How well do first-principles methods describe Eu2SiO4 (P21/c)?

Band gap: calculated: HSE06 2.47 eV; r2SCAN 0.56 eV | expt.: 2.5 eV (295 K, optical absorption edge)
Density: calculated: r2SCAN 6.79 g/cm³ | expt.: 6.67 g/cm³ (monoclinic, single crystal, 293 K)